Simulation summary

According to r²SCAN, Mo4Ni3 [P6/mmm, No. 191] has a formation energy of 0.04 eV per atom.

According to r2SCAN+rVV10, Ag2MgSiO4 [I-4, No. 82] has a magnetic moment of 0.00 Bohr magnetons per atom.

According to Boltzmann equation in r2SCAN+rVV10, ThOTe [P4/nmm] has a coherence fraction κC/(κP + κC) at 300 K from r2SCAN BTE calculations of 3.00 %, a lattice thermal conductivity anisotropy ratio κ_max/κ_min at 300 K (BTE, r2SCAN) of 2.83, a lattice thermal conductivity along the least conductive direction at 300 K (BTE, r2SCAN) of 2.39 W/mK, an average phonon broadening relative to mode frequency at 300 K from the BTE with the r2SCAN functional of 1.70 % and a BTE-calculated mean phonon thermal conductivity κph at 300 K using the r²SCAN functional of 5.32 W/mK.

According to r²SCAN, Ti4Al2CN [P-3m1, No. 164] has a r2SCAN resistivity of a square wire of width 8 nm at 300 K, including any spin-orbit correction of 43.5 μΩ-cm, a Drude relaxation time at 300 K (r2SCAN, with any spin-orbit correction) of 14.0 fs, a Ziman resistivity ρe-ph at T = 77 K of 1.86 μΩ-cm, a r2SCAN plasma energy including any spin-orbit correction of 3.34 eV, a temperature coefficient of the phonon-limited resistivity at 300 K (r2SCAN, with any spin-orbit correction) of 0.445 % per K and a resistivity anisotropy ρ_max/ρ_min (r2SCAN, with any spin-orbit correction) of 1.88.

According to r2SCAN+rVV10, calcium metagermanate perovskite [Pnma, No. 62] has a magnetic moment of 0.00 Bohr magnetons per atom.

At the HSE06 level, La2MnO2Se2 [Cmc2_1, No. 36] shows a theoretical band gap of 2.69 eV.

At the Boltzmann equation in r2SCAN level, B3 magnesium monosulfide shows a coherence fraction κC/(κP + κC) at 300 K from r2SCAN BTE calculations of 0.45 %, a lattice thermal conductivity anisotropy ratio κ_max/κ_min at 300 K (BTE, r2SCAN) of 1.00, a lattice thermal conductivity along the least conductive direction at 300 K (BTE, r2SCAN) of 43.27 W/mK, an average phonon broadening relative to mode frequency at 300 K from the BTE with the r2SCAN functional of 0.63 %, a BTE-calculated mean phonon thermal conductivity κph at 300 K using the r²SCAN functional of 43.27 W/mK and a r²SCAN κl,avg at T = 300 K and grain size d = 20 nm of 10.19 W/mK.

According to strained cells' stresses (r2SCAN+rVV10), wurtzite cadmium monosulfide (temperature: 600, bands: hse06, carriers: electrons, doping: 19) has a longitudinal modulus CL as entered in AMSET of 84 GPa.

According to r²SCAN, Heusler Fe2TiSn [Fm-3m] has a volume per atom of 14.4 Å³ per atom. Experiment gives it a volume of 14.01 Å³/atom (diffraction).

At the r²SCAN level, the (201) surface of MgAg6Sn [P4/mmm] shows a γ_surf of 0.78 J/m^2.

At the r²SCAN level, Y3ZnS2 [Immm, No. 71] shows a magnetic moment of 0.00 Bohr magnetons per atom.

At the r2SCAN0 level, Hf2TiO6 [P2_1/c, No. 14] shows a formation energy of -3.70 eV per atom.

At the r2SCAN+rVV10 level, BiAlSeCl4(101) [I-4, No. 82] shows a γ_surf of 0.19 J/m^2.

According to r2SCAN+rVV10, CaTh2Bi3 [Immm] has a theoretical band gap of 0.00 eV.

At the HSE06 level, Ba2W2N5 [C2/m] shows a largest site-resolved magnetic moment of 0.12 μB and a magnetic polarization J of 0.00 T.

At the r2SCAN+rVV10 level, AsTe [Fm-3m, No. 225] shows a bulk modulus B of 71 GPa.

According to r2SCAN+rVV10, Ag3CuIn4Te8 [P-4, No. 81] has a theoretical density of 5.96 g/cm³, an E_hull (compound itself excluded from the hull) of 5 meV per atom and an atomization energy per atom of 3.09 eV per atom.

At the r2SCAN+rVV10 level, spinel MgSc2Te4 shows a volume per atom of 31.3 Å³ per atom.

According to r²SCAN, AgAlS2 [P3m1] has a shear modulus of 33 GPa and a Young's modulus E of 88 GPa.

At the Eliashberg theory (on r2SCAN's linear response, with PBEsol's spin-orbit correction) level, MgPt5Si [P4/mmm, No. 123] shows a linear specific heat coefficient γel (r2SCAN, incl. any SOC correction) of 12.62 mJ/(mol K²), a Tc (anisotropic Eliashberg, r2SCAN, any SOC correction included) of 0.0 K, an EPC constant λ of 0.34, a Tc (isotropic Migdal–Eliashberg) of 0.0 K, a r2SCAN λ⟨ω²⟩ with spin-orbit correction where applied of 88 meV² and an Allen-Dynes logarithmic average frequency ωln (r2SCAN, any SOC correction included) of 12.4 meV.

At the r²SCAN level, Mn5Si3-type Zr5Si3 shows a theoretical density of 5.81 g/cm³, an E_hull (compound itself excluded from the hull) of 22 meV per atom, an atomization energy per atom of 6.17 eV per atom and a Fermi-level density of states of 0.37 per eV per atom. When it is measured, the density is 6 g/cm³ (Mn5Si3 type).

At the r²SCAN level, indium oxide hydroxide [Pmn2_1, No. 31] shows a lattice thermal conductivity along the a axis at 300 K from the Boltzmann transport equation with r2SCAN of 22.47 W/mK, a lattice thermal conductivity along the b axis at 300 K (BTE, r2SCAN) of 13.10 W/mK, a c-axis lattice thermal conductivity at 300 K from the Boltzmann transport equation with r2SCAN of 16.17 W/mK, a phonon mean-free-path at a normalised accumulated thermal conductivity of 0.5 at 300 K (Peierls–Boltzmann equation, r²SCAN) of 57.0 nm, an average LTC at 300 K excluding isotope scattering, from r2SCAN Boltzmann transport calculations of 17.28 W/mK and a four-phonon (4ph) share of scattering among the phonons responsible for heat transport at 300 K from the Peierls–Boltzmann equation in r2SCAN of 4.4 %.

At the r²SCAN level, AgCuHgSnTe4 [I-4, No. 82] shows a phonon mean-free-path at a normalised accumulated thermal conductivity of 0.5 at 300 K (Peierls–Boltzmann equation, r²SCAN) of 129.5 nm and a four-phonon (4ph) share of scattering among the phonons responsible for heat transport at 300 K from the Peierls–Boltzmann equation in r2SCAN of 23.9 %.

According to a fit to the RPA's screening (on r2SCAN's bands), InSbTe3 [R3m, No. 160] has a reciprocal screening length of 1.16 Å⁻¹.

At the r2SCAN+rVV10 level, ordered Ga0.5Al0.5Se [P-6m2, No. 187] shows a volume per atom of 24.8 Å³ per atom.

According to r2SCAN+rVV10, BaMnTe2 [Pnma, No. 62] has a volume per atom of 35.1 Å³ per atom.

At the PBEsol, with HSE06's band energies level, antifluorite dimagnesium silicide shows an electron valley factor of 3.1.

At the HSE06 level, Ca2HgO3 [R-3m, No. 166] shows a formation energy of -2.17 eV per atom.

According to r²SCAN, the (210) surface of B20 PtAl [P213] has a work function Φ of 4.64 eV.

According to evGW0, CuPt-ordered Ga0.5Al0.5As has a theoretical band gap of 2.07 eV.

At the an optimally tuned hybrid (PBE-based, with a spin-orbit correction) level, calcite-type indium(III) borate shows an offset of the lowest direct gap above the band gap, calculated with the optimally tuned hybrid of 0.49 eV.

According to r²SCAN, Zn3WN4(120) [Pmn2_1, No. 31] has a γ_surf of 1.07 J/m^2.